Computed values

KRhO2 (Fd-3m) was studied in PBEsol+DMFT, where its calculated band gap equals 2.0 eV.

PdAl5 (I4/mcm) was studied in HSE06, where its energy of formation equals -0.4 eV per atom.

Within r2SCAN, Ca2LaBiO6 (C2/m) is found to have an energy of formation of -2.5 eV per atom.

Within r2SCAN, Li2CdSiSe2STe (Cm) (+2.4% biaxial strain in the (001) plane) is found to have a longest distance from Te to its first shell of neighbours of 2.861 Å and a strain normal to the (001) plane of -3.031 %.

CoAlSi (P21/m) (at 3 GPa) was studied in MACE-MPA-0 (machine-learned potential), where its lowest optical phonon at the zone centre (negative if imaginary) equals 168.8 cm⁻¹.

Within PET-MAD-S 1.6 (machine-learned potential), In4Al2AsBi5 (P3m1) is found to have a lowest optical phonon at the zone centre (negative if imaginary) of 20.45 cm⁻¹.

Cs2ZnGeTe4 (I-42m) (on the lattice of Cs2ZnSnTe4) was studied in HSE06, where its calculated band gap equals 1.6 eV.

Within r2SCAN, NaTl2NbSe4 (I-42m) (remark: doubtful) is found to have a hole mass (harmonic mean over directions) of 0.888 m_e.

Within PBEsol, RbSbCl3F (P1) (remark: doubtful) is found to have a mean electron mass of 0.79 electron masses.

Within HSE06, Sr2HfS4 (Pbam) is found to have a calculated band gap of 2.4 eV.

Within MS1, RbKLi2Se2 (P4mm) (+1.5% biaxial strain in the (110) plane) is found to have an energy relative to the unstrained cell of 1.715 meV/atom and a mean in-plane stress, positive in tension of 0.726 GPa.

Mg5SSeTe3 (R3m) was studied in PBEsol, where its energy of formation equals -1.0 eV per atom.

Within r²SCAN+D4, BaLaS2F (P4/nmm) is found to have a volume of 26 Å³ per atom.

HgCdZn2Te4 (P-4m2) was studied in HSE06 (remark: doubtful: it includes the strain energy of another functional's geometry), where its energy of formation equals -0.5 eV per atom.

InGa2NAs2 (Imm2) (+2.25% shear strain between [100] and [001]) was studied in r2SCAN, where its density of states within about 0.2 eV of the Fermi level equals 0.044 states/eV per atom, its energy relative to the unstrained cell equals 1.783 meV/atom and its shear stress equals 1.270 GPa.

Within MS-PBEl, Ru3Si2 (P-3m1) is found to have a volume of 14 Å³ per atom.

Within HSE06+D3(BJ), Hf2PtS4Se2 (P3m1) (remark: without LO-TO splitting) is found to have a top optical phonon of 347 cm⁻¹.

Within TASK, Ga2AlP2As (Cm) (remark: doubtful) is found to have a mean electron mass of 0.35 electron masses.

In experiments on YInO3 (P63cm), the band gap is 3.8 eV (powder, diffuse reflectance edge). YInO3 (Pnma) was studied in DSH+SOC, where its calculated band gap equals 5.4 eV.

Within SevenNet-0 (machine-learned potential), ZnNiO2 (Pmmm) is found to have a shear modulus (Hill average) of 59.97 GPa, a Young's modulus (Hill average) of 161.9 GPa, a highest zone-centre vibration of the computed cell of 511.9 cm⁻¹, a Poisson's ratio (Hill average) of 0.350, a longitudinal speed of sound in a polycrystal of 6.262 km/s and a transverse speed of sound in a polycrystal of 3.011 km/s.

Within PBEsol, Nb2TaMo (Fm-3m) (remark: without LO-TO splitting) is found to have a top optical phonon of 230 cm⁻¹.

LaAgGa6 (P4/mmm) was studied in WC, where its energy of formation equals -0.4 eV per atom.

In2AlP2Sb (P-3m1) was studied in HSE06 (remark: doubtful: it includes the strain energy of another functional's geometry), where its energy of formation equals -0.1 eV per atom.

Within SCAN0, CdBiSbTe (R3m) is found to have a volume of 38 Å³ per atom.

Within PBEsol, CuAu-ordered GaAlN2 (P-4m2) is found to have an energy relative to the R3m structure of -2.82 meV/atom.

Experiment gives SrZn2Ge2 (I4/mmm) a band gap of 0 eV (metallic, no gap). Within WC, SrZn2Ge2 (P-3m1) is found to have a calculated band gap of 0.0 eV.

Within vdW-DF-C09, LiSnP (P3m1) is found to have an elastic constant C44 of 6.21 GPa, a Poisson's ratio (Hill average) of 0.295, a longitudinal speed of sound in a polycrystal of 3.521 km/s, a transverse speed of sound in a polycrystal of 1.898 km/s and an elastic Debye temperature of 223.6 K.

Sc2AlC (P63/mmc) was studied in r²SCAN+rVV10, where its density of states within about 0.2 eV of the Fermi level equals 0.513 states/eV per atom.

Within HSE06, AuSbF6 (R-3) is found to have a bulk modulus of 4 GPa.

Be2Hg2STe3 (Pmm2) (-1% biaxial strain in the (001) plane) was studied in r2SCAN, where its calculated band gap equals 0.5 eV.

Within vdW-DF-C09, MgSc2HfO6 (R3) is found to have a calculated band gap of 4.6 eV.

Ga5BP6 (Pmm2) (on the lattice of Ga5BAs6) was studied in HSE06, where its calculated smallest direct gap equals 1.859 eV.